Calculated properties

Al4TiC4 (P-3m1, trigonal) by rev-vdW-DF2 (remark: doubtful: it includes the strain energy of another functional's geometry) => energy of formation -0.29 eV/atom
yttrium monoaluminate (R-3c, rhombohedral) by DFT-PBE (remark: doubtful: it includes the strain energy of another functional's geometry) => energy of formation -3.27 eV/atom; vs experiment: YAlO3 (perovskite, Pnma): formation enthalpy -1813.4 kJ/mol (298 K)
Re3Co3Pt2 (P-6m2, hexagonal) by MACE-MPA-0 (machine-learned potential) => volume 13.5 Å³/atom
ordered Si0.5Sn0.5 (Imm2, orthorhombic), (001) plane strained biaxially by +1.2% by DFT-PBE => energy relative to the unstrained cell 2.326 meV/atom, mean in-plane stress, positive in tension 1.110 GPa
hcp Ni (P63/mmc) by DFT-PBEsol => density of states within about 0.2 eV of the Fermi level 1.947 states/eV per atom, mean Fermi velocity 2.212 10⁵ m/s, spin polarisation near the Fermi level -83.20 %, largest spin moment on one atom 0.639 μB; vs experiment: Ni (Fm-3m): ordered moment 0.6 μB (for Ni, reduced to saturation at 0 K)
manganese(IV) oxide (P4_2nm, tetragonal), (001) plane strained biaxially by +1% by DFT-PBE => net moment 0.00 μB/atom
ordered Sn0.5Si1.5GeC (Cm, monoclinic), (010) plane strained biaxially by +1% by GFN1-xTB (tight binding) => density of states within about 0.2 eV of the Fermi level 0.262 states/eV per atom, energy relative to the unstrained cell 2.460 meV/atom, mean in-plane stress, positive in tension 1.902 GPa
ordered PtIrSi0.5Ge1.5 (Pm, monoclinic) by MACE-MPA-0 (machine-learned potential) => lowest optical phonon at the zone centre (negative if imaginary) 54.17 cm⁻¹
Sn3Se4Te2 (P-3m1, trigonal) by DFT-HSE06 => calculated band gap 0.00 eV
ZrNbCN (P4/mmm, tetragonal) by DFT-r2SCAN => bulk modulus 281 GPa
ZnPbPSb (I2_12_12_1, orthorhombic) by r2SCAN+rVV10+SOC (remark: doubtful) => density of states within about 0.2 eV of the Fermi level 0.085 states/eV per atom
TaMo7N8 (P3m1, trigonal) by DFT-r2SCAN => volume 10.1 Å³/atom
NaCl-type gallium monoarsenide by PW91 => volume 19.7 Å³/atom; vs experiment: GaAs (F-43m): volume 22.59 Å³/atom (diffraction)
ordered ZrSe0.5Te1.5 (P3m1, trigonal), +2.4% axial strain along [1-100] at fixed cross-section by rVV10 => density of states within about 0.4 eV of the Fermi level 0.414 states/eV per atom, energy relative to the unstrained cell 4.485 meV/atom, uniaxial stress, positive in tension 1.902 GPa
PbSi4C5 (P3m1, trigonal) by RPBE (remark: doubtful: it includes the strain energy of another functional's geometry) => energy of formation 0.33 eV/atom
molybdenum monophosphide (F-43m, cubic) by DFT-PBEsol => net moment 0.40 μB/atom
NbWS4 (P-6m2, hexagonal), +2% [11-20] uniaxial strain by PBE+D3(BJ) => density of states within about 0.2 eV of the Fermi level 0.430 states/eV per atom, energy relative to the unstrained cell 4.281 meV/atom, uniaxial stress, positive in tension 3.702 GPa
germanium disulphide (P4_2/nmc, tetragonal), (001) plane strained biaxially by -1.5% by PBE+D3(BJ) (remark: without LO-TO splitting) => top optical phonon 460 cm-1
In2Ga2SbAs3 (R3m) by PET-OMat-S (machine-learned potential) => shear modulus (Hill average) 24.18 GPa, Young's modulus (Hill average) 61.94 GPa, elastic constant C11 78.60 GPa, elastic constant C12 30.69 GPa, elastic constant C13 27.60 GPa, elastic constant C33 96.47 GPa
FeNi2O3 (P-3m1), +1.6% biaxial strain in the (10-10) plane by vdW-DF-C09 (remark: not the ground state) => net moment 1.15 μB/atom
HfMoN2 (P-3m1, trigonal), +2.25% [1-100] uniaxial strain by DFT-PBEsol => volume 10.8 Å³/atom
galena (lead monosulfide) (Fm-3m, cubic), external pressure of 1.5 GPa by DFT-r2SCAN => melting point 1521 K; vs experiment: PbS (Fm-3m) at ambient pressure: melting point 1114 °C (maximum melting point)
ZnBi2O6 (P4_2/mnm, tetragonal), (001) plane strained biaxially by +3% by PET-OMat-S (machine-learned potential) => energy relative to the unstrained cell 12.38 meV/atom, mean in-plane stress, positive in tension 4.732 GPa
Fe3Co4Ni2Ge3 (P-3m1, trigonal) by DFT-PBE => net moment 1.18 μB/atom